Simulation summary

Formula & Space group & System & experimental value & Theory & Remark & Result \\
\hline
rutile GeO2 & P42/mnm & -3% biaxial strain in the (001) plane & unstrained GeO2 (P42/mnm): a = 4.396 Å (298 K, X-ray powder diffraction); unstrained GeO2 (tetragonal, P42/mnm): density = 6.3 g/cm³ & DFT (PBE) & - & cell length a 4.352 Å; lattice parameter c 2.968 Å; crystal density 6.183 g/cc; nearest-neighbor distance averaged over all atoms 1.878 Å; distance from oxygen to the closest atom in its first coordination shell 1.878 Å; maximum first-shell O–neighbour separation r$_{max}$ 1.908 Å \\
monoclinic WO3 & P21/c & -1% biaxial strain in the (001) plane & unstrained WO3 (P21/c): electron mass = 0.9 m_e (298 K, approximate value) & DFT (PBEsol) & doubtful & average electron effective mass 0.43 m0 \\
YLuAl2O6 & No. 164 & +3.6% uniaxial strain along [0001], other dimensions held & - & DFT (PBEsol) & - & average electron effective mass 0.37 m0 \\
hexagonal HfMo$_2$N$_3$ & #187 & - & - & SCAN & doubtful: it includes the strain energy of another functional's geometry & enthalpy of formation -0.8 eV per atom \\
trigonal FeNi$_5$ & #164 & - & - & PET-OMat-S (machine-learned potential) & - & B$_0$ 177 GPa \\
hexagonal GaP & #186 & on the lattice of InP & unstrained GaP (F-43m): shear modulus = 56.5 GPa, Young's modulus = 140 GPa & MACE-MPA-0 (machine-learned potential) & - & polycrystalline shear modulus in the Voigt-Reuss-Hill approximation 28.04 GPa; aggregate Young's modulus Y (VRH) 56.01 GPa; stiffness matrix element C11 56.74 GPa; stiffness matrix element C12 2.15 GPa; stiffness matrix element C13 -1.88 GPa; stiffness matrix element C33 57.35 GPa \\
cubic BaTiO$_3$ & #221 & at 4 GPa, started as Imma & BaTiO3 (P4mm) at ambient pressure: shear modulus = 37 GPa (298 K); BaTiO3 (cubic, Pm-3m) at ambient pressure: Young's modulus = 120 GPa (ceramic, above Tc), C11 = 214 GPa, C12 = 140 GPa, C44 = 108 GPa (single crystal, paraelectric phase) & r2SCAN meta-GGA & - & polycrystalline shear modulus in the Voigt-Reuss-Hill approximation 126.6 GPa; aggregate Young's modulus Y (VRH) 313.2 GPa; stiffness matrix element C11 346.8 GPa; stiffness matrix element C12 124.4 GPa; stiffness matrix element C44 138.0 GPa; H − H(Pm$\bar{3}$m) -0.15 meV/atom \\
rutile-type CoF$_2$ & - & -3.6% biaxial strain in the (001) plane & unstrained CoF2 (P42/mnm): ordered moment = 2.57 μB (for Co, at a low temperature) & r2SCAN+rVV10 & - & maximum spin magnetic moment on a single atom 2.737 μB \\
trigonal CdHgSeTe & #156 & -2% biaxial strain in the (0001) plane & - & PBE+SOC & - & strain energy 5.914 meV/atom; mean in-plane stress σ$_∥$ (positive = tensile) -1.436 GPa \\
tetragonal ZrSiTe & #129 & -1% uniaxial strain along [110] & - & PBE+D3(BJ) & - & average strain perpendicular to the loading direction 0.318 % \\
rock-salt NbN & - & - & volume = 10.57 Å³/atom (diffraction) & DFT (PBEsol) & - & average volume per atom 11 Å3/atom \\
BN & F-43m & - & electronic permittivity = 4.5, refractive index = 2.1 (zincblende, 300 K); BN (hexagonal layered (hBN), P63/mmc): size of the birefringence = 0.9 (single crystal, at 250 nm, optically negative, imaging spectroscopic ellipsometry) & DFT (PBE) & - & one-third of the trace of the high-frequency dielectric tensor 4.535; direction-averaged n(0) 2.130; extraordinary minus ordinary refractive index 0.000 \\
rhombohedral Pb$_2$HfZrO$_6$ & #160 & +1.2% biaxial strain in the (11-20) plane & - & DFT (PBE) & doubtful & hole conductivity effective mass (directional harmonic mean) 1.008 m0 \\
KLiH2S2 & P-4m2 & - & - & DFT (PBEsol) & - & crystal density 1.612 g/cc; nearest-neighbor distance averaged over all atoms 1.886 Å; cell length a 5.519 Å; lattice parameter c 3.794 Å; avg. 1NN shell distance (S site) 1.361 Å \\
orthorhombic AgPbSn & #69 & - & - & DFT (PBE) & - & density of states within about 0.2 eV of the Fermi energy 0.403 states/eV per atom \\
tetragonal ZrGeO$_4$ & #123 & - & ZrGeO4 (I41/a): volume = 10.41 Å³/atom (diffraction) & r2SCAN meta-GGA & - & average volume per atom 10 Å3/atom \\
monoclinic SnWO$_5$ & #8 & at 10 GPa & - & PBE0@PBE & - & computed minimum direct energy gap 4.562 eV \\
trigonal HgZn$_3$Se$_2$Te$_2$ & #156 & +3% biaxial strain in the (0001) plane & - & PET-OMAD-S (machine-learned potential) & - & average volume per atom 28 Å3/atom \\
cubic La$_3$Tl & #221 & +1.5% biaxial strain in the (001) plane & - & DFT (PBE) & - & density of states within about 0.2 eV of the Fermi energy 1.290 states/eV per atom \\
Ag4Cr3CoO8 & C2/m & - & - & PBE+U & - & enthalpy of formation -1.5 eV per atom \\
rhombohedral RbBiO$_2$ & #166 & - & - & DFT-LDA & - & hole conductivity effective mass (directional harmonic mean) 1.848 m0 \\
α-MnS & - & - & volume = 17.82 Å³/atom (diffraction) & DFT (PBE) & not the ground state & average volume per atom 16 Å3/atom \\
monoclinic Mo$_4$S$_7$Se & #8 & +1.6% biaxial strain in the (100) plane, other dimensions held & - & DFT-LDA & - & computed band-gap energy 0.6 eV \\
K2ClBr & C2/m & +6.75% shear strain between [100] and [010] & - & DFT (PBEsol) & - & average electron effective mass 0.40 m0 \\